Na2BiCuF8 (P-1) by HSE06 => calculated VBM–CBM gap 1.33 eV
BaPbOsO6 (P312, no. 149) by HSE06 => calculated VBM–CBM gap 1.17 eV
Ta2PdSe7 (C2/m, no. 12) by HSE06 => calculated VBM–CBM gap 0.00 eV
foordite (tin niobate) by HSE06 => calculated VBM–CBM gap 2.50 eV; vs measured: optical gap = 2.3 eV (powder, diffuse reflectance)
LaSc2Pt4Al (R-3m, no. 166) by r2SCAN => calculated VBM–CBM gap 0.00 eV
LaRh2As2 (P4/nmm) by r2SCAN => calculated VBM–CBM gap 0.00 eV; vs measured: band gap = 0 eV (tetragonal CaBe2Ge2-type, metallic, no gap)
TiNi14Al (P4/mmm, no. 123) by r2SCAN => calculated VBM–CBM gap 0.00 eV
AgSbCl6 (C2/m, no. 12) by HSE06 => calculated VBM–CBM gap 2.02 eV
half-Heusler TiPdSn (F-43m) by r2SCAN => calculated VBM–CBM gap 0.55 eV
Rb2MgPa2Se6 (C2/m, no. 12) by HSE06 => calculated VBM–CBM gap 2.17 eV
LaIBr (Cmcm, no. 63) by HSE06 => calculated VBM–CBM gap 0.00 eV
La6Rh3Cu (P21/m, no. 11) by r2SCAN => calculated VBM–CBM gap 0.00 eV
copper antimony diselenide (Pm, no. 6) by HSE06 => calculated VBM–CBM gap 0.00 eV; vs measured: CuSbSe2 (Pnma): optical gap = 1.05 eV
NdDy3S6 (P21/m, no. 11) by HSE06 (remark: 4f levels left out) => calculated VBM–CBM gap 1.81 eV
K2PuO3 (C2/m) by r2SCAN => calculated VBM–CBM gap 0.86 eV
DyAgSn (P63mc, no. 186) by HSE06 (remark: 4f levels left out) => calculated VBM–CBM gap 0.00 eV
C11H14O8 (P21, no. 4) by HSE06 => calculated VBM–CBM gap 5.84 eV
Sr2Rh4Ga3Sn (P-4m2) by r2SCAN => calculated VBM–CBM gap 0.00 eV
GaGe4V20S40 (I-4, no. 82) by r2SCAN => calculated VBM–CBM gap 0.30 eV
LaVOTe2 (C2/m, no. 12) by HSE06 => calculated VBM–CBM gap 0.00 eV
Ba4CrAs4 (P42/nmc, no. 137) by HSE06 => calculated VBM–CBM gap 0.60 eV
Tl3ICl2 (Immm) by HSE06 => calculated VBM–CBM gap 2.57 eV
Ti6GeSi2 (P-62m, no. 189) by r2SCAN => calculated VBM–CBM gap 0.00 eV
Ni5RhIn3Sn3 (Pmm2) by r2SCAN => calculated VBM–CBM gap 0.00 eV